DFT results

| Crystal | Space group | Case | experiment | Functional | Calculated E_gap [eV] |
|---|---|---|---|---|---|
| ReWCr₁₀ | P1̄, No. 2 | +2% biaxial strain parallel to (001) | - | HSEsol | 0.00 |
| FeCo₃ | Pm3̄m, No. 221 | at the lattice parameters of TiCo₃ | - | HSE06 | 0.00 |
| NbTe₂ | P6̄m2, No. 187 | -3% axial strain in the [11̄00] direction | unstrained NbTe2 (C2/m): band gap = 0 eV (a metal, no gap) | HSE06+D3(BJ) | 0.00 |
| La3NbO7 | Pnma | - | La3NbO7 (phase not stated): band gap = 3.9 eV (powder) | optPBE-vdW | 3.10 |
| Pb₃P₂Se₆ | P3̄, No. 147 | - | - | HSE06 | 1.30 |
| Ti₃N | P6₃22, No. 182 | - | - | PBEsol+DMFT | 0.00 |
| MgZrO₃ | P4mm, No. 99 | - | - | LDA | 2.25 |
| C₂H₈IN | C2/m, No. 12 | - | - | ωB97X | 9.87 |
| Ti₂MoGe₆ | C222, No. 21 | -1% biaxial strain parallel to (001) | - | LDA | 0.00 |
| Lu4GeAsSe2 | P2/m | - | - | r²SCAN | 0.00 |
| Fe₆Cu₃PdNi₂ | P4/mmm, No. 123 | -2.25% biaxial strain parallel to (001) | - | HSE06 | 0.00 |
| ScSiSe₃ | P3̄1m, No. 162 | at the lattice parameters of ScSiTe₃ | - | r2SCAN+D3(BJ)+SOC | 1.62 |